DFT results

Calculations on CuNi7 [Fm-3m] with DFT-PBEsol yield a volume of 10.5 A^3/atom.
With SevenNet-0 (machine-learned potential), we obtain for HgZnF4 [Cmmm] a volume of 14.7 A^3/atom.
Calculations on LiBe2SiGe [P4/nmm] (under biaxial strain of -0.5% in the (001) plane) with MACE-MPA-0 (machine-learned potential) yield a volume of 14.2 A^3/atom.
With PBE+U, we obtain for RbLiMnF6 [Imma] a volume of 15.2 A^3/atom.
Calculations on Pt3NiGeSi3 [Pm] (uniaxial [100] strain of -2%) with DFT-PBEsol yield a volume of 14.4 A^3/atom.
Calculations on CSiO4 [Fmmm] (pressure: 6 GPa) with DFT-PBE yield a volume of 13.7 A^3/atom.
Calculations on Sc2Cd3SnO8 [Cm] (uniaxial [001] strain of +3%) with SevenNet-0+D3(BJ) (machine-learned potential) yield a volume of 14.2 A^3/atom.
Calculations on LiTaO3 [R3c] (at 12 GPa) with PET-OMat-S (machine-learned potential) yield a volume of 10.0 A^3/atom. Experimentally, LiTaO3 (R3c) at ambient pressure has a volume of 10.57 Å³/atom (293 K, diffraction).
With DFT-PBE, we obtain for Mg2HfSiO6 [R3] (uniaxial [0001] strain of +2.4%) a volume of 10.4 A^3/atom.
With MACE-MPA-0 (machine-learned potential), we obtain for LaLu2TiO6 [P3m1] a volume of 13.0 A^3/atom.
With RPBE+D3, we obtain for GeSSe [P3m1] (under biaxial strain of -1.6% in the (0001) plane) a volume of 21.6 A^3/atom.
With DFT-PBEsol, we obtain for Ca2Si [P63/mmc] a volume of 25.2 A^3/atom.
Calculations on SbNbO4 [P21/c] (initial symmetry P21/c) with PET-OMAD-S+D3(BJ) (machine-learned potential) yield a volume of 13.1 A^3/atom. Experimentally, SbNbO4 (Pna21) has a volume of 13.47 Å³/atom (diffraction).
With DFT (LDA), we obtain for TiSi2O6 [C222] (C222-ordered, unlike-pair fraction 67%) a volume of 15.5 A^3/atom.
With DFT (LDA), we obtain for Sn2GeSiO8 [I-4] a volume of 9.8 A^3/atom.
With PET-OMat-S (machine-learned potential), we obtain for Ni4AuCuSn2 [R-3m] (+4.5% biaxial strain in the (0001) plane) a volume of 14.9 A^3/atom.